DFT results

Q: What does DFT (PBEsol) give for Ti2IrPtSi4 [Pm, No. 6]?
A: The lattice constant a is 4.646 Å, the lattice constant b is 3.810 Å, the lattice constant c is 6.410 Å, the density is 8.714 g/cm³, the mean distance to the nearest neighbour is 2.393 Å and the β of the conventional cell is 91.03 °.

Task: estimate the DFT (PBEsol) result for Cu6Ir3Pt [P-6m2, No. 187] (P = 2 GPa).
Answer: lattice constant a 2.643 Å, lattice constant c 21.17 Å, density 14.95 g/cm³, mean distance to the nearest neighbour 2.558 Å, shortest distance from Cu to its first shell of neighbours 2.510 Å and longest distance from Cu to its first shell of neighbours 2.643 Å

Q: What does DFT (PBEsol) give for Ga2AlInAsBi3 [Cm] (+2% uniaxial strain along [010])?
A: The lattice constant a is 14.72 Å, the lattice constant b is 4.494 Å, the lattice constant c is 7.612 Å, the density is 6.590 g/cm³, the mean distance to the nearest neighbour is 2.634 Å and the shortest distance from Al to its first shell of neighbours is 2.588 Å.

When unstrained ZnO (wurtzite, P63mc) is measured, a = 3.25, c = 5.213 Å (298 K). When unstrained ZnO (zincite, P63mc) is measured, the density is 5.68 g/cm³ (from specific gravity).
Task: estimate the DFT (PBE) result for wurtzite ZnO [P63mc] (+1% uniaxial strain along [0001]).
Answer: lattice constant a 3.277 Å, lattice constant c 5.359 Å, density 5.424 g/cm³, mean distance to the nearest neighbour 2.005 Å, shortest distance from Zn to its first shell of neighbours 2.005 Å and longest distance from Zn to its first shell of neighbours 2.015 Å

When Zr (P63/mmc) is measured, a = 3.231 Å (α, hP2) and the density is 6520 kg/m³ (standard conditions).
Q: What does DFT (PBE) give for hcp zirconium?
A: The lattice constant a is 3.223 Å, the lattice constant c is 5.174 Å, the density is 6.511 g/cm³, the mean distance to the nearest neighbour is 3.187 Å, the shortest distance from Zr to its first shell of neighbours is 3.187 Å and the longest distance from Zr to its first shell of neighbours is 3.223 Å.

Q: What does DFT (PBE) give for Y2Ni3PCl [R3m, No. 160] (uniaxially strained by -2% along [0001])?
A: The lattice constant a is 5.371 Å, the lattice constant c is 14.74 Å, the density is 5.686 g/cm³, the mean distance to the nearest neighbour is 2.388 Å, the shortest distance from Y to its first shell of neighbours is 2.716 Å and the longest distance from Y to its first shell of neighbours is 3.200 Å.

In the lab, unstrained AgInO2 (R-3m) shows a = 3.277, c = 18.878 Å (diffraction).
Task: estimate the DFT (PBEsol) result for delafossite silver indium oxide (-1% (0001) biaxial strain).
Answer: lattice constant a 3.246 Å, lattice constant c 18.93 Å, density 7.345 g/cm³, mean distance to the nearest neighbour 2.090 Å, shortest distance from O to its first shell of neighbours 2.064 Å and longest distance from O to its first shell of neighbours 2.168 Å

Q: What does DFT (PBE) give for NaHZnP2O7 [P-1, No. 2] (uniaxially strained by -3% along [100])?
A: The lattice constant a is 6.392 Å, the lattice constant b is 6.729 Å, the lattice constant c is 6.953 Å, the density is 3.212 g/cm³, the mean distance to the nearest neighbour is 1.564 Å and the shortest distance from Na to its first shell of neighbours is 2.358 Å.

Task: estimate the DFT (LDA) result for Mn2ZrTiO6 [R3, No. 146].
Answer: lattice constant a 5.180 Å, lattice constant c 13.93 Å, density 5.309 g/cm³, mean distance to the nearest neighbour 1.972 Å, shortest distance from Ti to its first shell of neighbours 1.893 Å and longest distance from Ti to its first shell of neighbours 2.070 Å

In experiments on CaGa2As2 (trigonal), the density is 4.793 g/cm³ (200 K, calculated from X-ray cell).
Q: What does DFT (PBE) give for CaGa2As2 [R-3m, No. 166]?
A: The lattice constant a is 4.036 Å, the lattice constant c is 25.23 Å, the density is 4.610 g/cm³ and the mean distance to the nearest neighbour is 2.615 Å.

Q: What does DFT (PBE) give for NbSbO5 [Cc, No. 9] (-0.8% (001) biaxial strain)?
A: The lattice constant a is 12.98 Å, the lattice constant b is 4.843 Å, the lattice constant c is 5.540 Å, the density is 5.769 g/cm³, the mean distance to the nearest neighbour is 1.923 Å and the shortest distance from Sb to its first shell of neighbours is 1.946 Å.

Q: What does PBE+U give for CsCoGeO4 [Pna21, No. 33]?
A: The lattice constant a is 9.679 Å, the lattice constant b is 9.707 Å and the lattice constant c is 5.575 Å.